First-principles data

Experiment gives unstrained RuGa2 (orthorhombic TiSi2 type, Fddd) a Debye temperature of 450 K (ceramic, from elastic constants, ultrasonic pulse echo). Within MACE-MPA-0 (machine-learned potential), RuGa₂ [#70] (same cell size and shape as RuAl₂) is found to have a G_VRH of 91.72 GPa, a Hill Young's modulus E_H of 241.6 GPa, a Poisson's ratio (Voigt–Reuss–Hill average) of 0.317, an isotropic aggregate V_P of 5.966 km s⁻¹, a v_t (polycrystal) of 3.087 km s⁻¹ and a Debye temperature from elastic wave velocities of 428.6 K.